Formula, Space group, Functional, Result, expt.
NaMo6Br13, "P-1, #2", r2SCAN+U+rVV10, Na-site Vzz -0.49 ×10²¹ V/m²; Na quadrupolar asymmetry parameter ηQ 0.91; magnitude of e²qQ/h at the Na site 1.24 MHz; frequency of the uppermost Na NQR line 0.698 MHz, -
BaCe2Si2S8, "Cc, #9", r2SCAN+rVV10, convex hull distance ΔE_hull 0.0 meV per atom; cohesive energy 5.22 eV/atom; mass density 3.74 g/cc, -
La2OSe2, "Ibam, #72", DFT-r2SCAN, "Se 4p PDOS per atom integrated over occupied states 4.7; selenium 4p band centre (filled states only, valence band top at zero) -1.51 eV", -
ScVFe2, P4/mmm, DFT-r2SCAN, Im ε_inter at ħω = 0.5 eV 57; Im ε_inter at ħω = 0.75 eV 37; Im ε_inter at ħω = 1 eV 24; Im ε_inter at ħω = 1.25 eV 27; Im ε_inter at ħω = 1.5 eV 27; Im ε_inter at ħω = 2 eV 20, -
Sc4RhGa2Al, "R-3m, #166", DFT-r2SCAN, real part of the dielectric function at 633 nm 2.2; imaginary part of the dielectric constant at a wavelength of 633 nm 18, -
TaPt, "P4/mmm, #123", DFT-r2SCAN, nearest-neighbour spacing d(Pt–Pt) 2.80 Å; nearest-neighbour spacing d(Ta–Ta) 2.80 Å, -
ZnS2O6·6H2O, "P-1, #2", r2SCAN+rVV10, volume per atom 10.2 Å3/atom, volume 10.69 Å³/atom (diffraction)
Ta2CuZn3, "P63/mmc, #194", DFT-r2SCAN, PDOS(EF) of tantalum 5d orbitals per eV per atom of Ta 1.75; PDOS(EF) of copper 3d orbitals per eV per atom of Cu 0.30; PDOS(EF) of zinc 3d orbitals per eV per atom of Zn 0.027, -
Pd8Te2S, "C2/m, #12", DFT-HSE06, calculated bandgap 0.00 eV, -
MgNiO2, "I41/amd, #141", r2SCAN+U, average electron effective mass 2.30 m_0, -
K5CuSb2, R-3m, r2SCAN+rVV10, bulk modulus K 18 GPa, -
ZrPt9Sn2, P4/mmm, DFT-r2SCAN, interband ε2 averaged over 800–2500 nm 28, -
Ni6RuPt, "P4/mmm, #123", DFT-r2SCAN, "relative change in magnetic moment per unit volumetric strain, (dM/M)/(dV/V) 1.12; bulk modulus 219 GPa", -
Y10PtIn3, "P63/mmc, #194", DFT-r2SCAN, number of interstitial electrons per formula unit 0.55, -
BaW2P2, "I4/mmm, #139", DFT-r2SCAN, calculated band gap including spin-orbit coupling 0.00 eV, -
K2TlAsF6, "P1, #1", DFT-r2SCAN, nearest-neighbour As–F distance 1.78 Å; nearest-neighbour Tl–F distance 2.28 Å; nearest-neighbour K–F distance 2.54 Å, -